DFT results

| Formula | Symmetry | System | Method | Remark | Result |
|---|---|---|---|---|---|
| Ba<sub>8</sub>Sr<sub>7</sub>Y<sub>9</sub>Al<sub>8</sub>O<sub>39</sub>N | Pm | site: Y1 | an estimate of Ce³⁺'s light (PBEsol ΔSCF and a learned potential's force constants) | - | predicted Stokes shift ΔS of the Ce³⁺ activator 0.29 eV; est. emission FWHM per band (Ce³⁺ doublet, 300 K) 223 meV |
| NaSr3SbO6 | R-3c | (10-10) surface | r2SCAN+rVV10 | - | γ<sub>surf</sub> 1.46 J/m² |
| PtGaSe | P2<sub>1</sub>3 | - | r2SCAN+rVV10 | - | total magnetic moment per atom 0.00 μ_B/atom |
| BaSrLaIn<sub>5</sub>As<sub>6</sub> | P3m1 | - | r2SCAN+rVV10 | - | theoretical density 5.67 g cm⁻³; signed distance to the hull of all other phases (positive above) 34 meV per atom; cohesive energy per atom 3.70 eV atom⁻¹ |
| NbMoO<sub>4</sub> | P2<sub>1</sub> | - | r²SCAN | - | max. atomic moment 0.41 μB; saturation magnetization 0.00 T; min(E<sub>non</sub>-FM) − E<sub>FM</sub> -3 meV per magnetic atom |
| Bi<sub>2</sub>MgTe<sub>4</sub> | C2/m | - | r2SCAN+rVV10 | - | volume per atom 33.2 Å³ per atom |
| CsSc<sub>17</sub>Hf<sub>5</sub>Se<sub>24</sub>S<sub>12</sub> | P1 | - | r2SCAN+rVV10 | - | enthalpy of formation -1.92 eV atom⁻¹ |
| BaIr<sub>2</sub>P<sub>2</sub> | P3<sub>2</sub>21 | - | r2SCAN+rVV10 | - | B<sub>0</sub> 141 GPa |
| SrLa<sub>2</sub>Ga<sub>5</sub> | R-3m | - | r2SCAN+rVV10 | - | volume per atom 26.1 Å³ per atom |
| SrAgAsO<sub>4</sub> | Cmcm | - | HSE | - | volume per atom 15.3 Å³ per atom |
| HgTiTe<sub>2</sub> | P6<sub>3</sub>/mmc | - | r²SCAN | - | shear modulus 11 GPa; Young's modulus (Y) 28 GPa |
| NbFeSn | F-43m | double counting: fixed, kelvin: 600 | r2SCAN+DMFT at 600 K with a fixed double counting | - | spectral weight on magnetic ions normalised to the total at the poorer edge of the DMFT energy gap, assigned 0 if there is no gap or a broad band sets it 0.00 % |
| CsCuSiS<sub>3</sub> | P2<sub>1</sub> | - | r2SCAN+rVV10 | - | calculated band-gap energy 2.62 eV |
| Nb7VO20 | Immm | - | GGA-PBEsol | - | theoretical density 4.40 g cm⁻³; signed distance to the hull of all other phases (positive above) 59 meV per atom |
| NiAlO<sub>2</sub> | C2/m | - | r²SCAN | - | B<sub>0</sub> 181 GPa |
| MgZnSi2P4 | I-4 | - | LAK | - | volume per atom 20.2 Å³ per atom |
| (10-13)-oriented CaAu<sub>3</sub>Cd<sub>2</sub> surface | P6<sub>3</sub>/mmc | - | r²SCAN | - | γ<sub>surf</sub> 0.79 J/m² |
| Sr<sub>4</sub>TiN<sub>4</sub> | P-43m | - | HSEsol | - | total magnetic moment per atom 0.00 μ_B/atom |
| (110)-oriented MgNi<sub>2</sub>Ga surface | Fm-3m | - | RPBE | - | E<sub>ad</sub> of H using RPBE -0.55 eV; RPBE-calculated adsorption energy E<sub>ads</sub> for CH<sub>3</sub> 1.00 eV; RPBE adsorption energy of H relative to that of CH<sub>3</sub> -1.55 eV |
| Ca<sub>5</sub>Ag<sub>12</sub>CdTe<sub>12</sub> | P-1 | - | HSEsol | - | calculated band-gap energy 0.92 eV |
| TaPt<sub>8</sub>Cu<sub>3</sub> | C2/m | - | r²SCAN | - | volume per atom 14.6 Å³ per atom |
| IrIn<sub>3</sub> | Pnma | - | r²SCAN | - | shear modulus 41 GPa; Young's modulus (Y) 109 GPa |
| FeGa7(BAs4O16)(AsO4)5 | C2 | - | r²SCAN | the magnetic order is undecided | total magnetic moment per atom 0.09 μ_B/atom |
| LuHf2Ta4N8 | P2/m | - | r²SCAN | - | enthalpy of formation -1.51 eV atom⁻¹ |